How well do first-principles methods describe CaAgBi (P63mc)?

Lattice constant a: calculated: DFT (r2SCAN) 4.85 Å | expt.: 4.802 Å (powder XRD)
Lattice constant c: calculated: DFT (r2SCAN) 7.837 Å | expt.: 7.826 Å (powder XRD)
Debye temperature: calculated: r2SCAN+rVV10 216 K | expt.: 185 K (single crystal, calorimetric, low-temperature Cp/T fit with T^3 and T^5 terms)